Calculated properties

BaAl2O4 (barium aluminate) (P6322, no. 182) by r²SCAN → cell volume per atom 14.9 Å^3/atom [observed: volume 14.82 Å³/atom (diffraction)]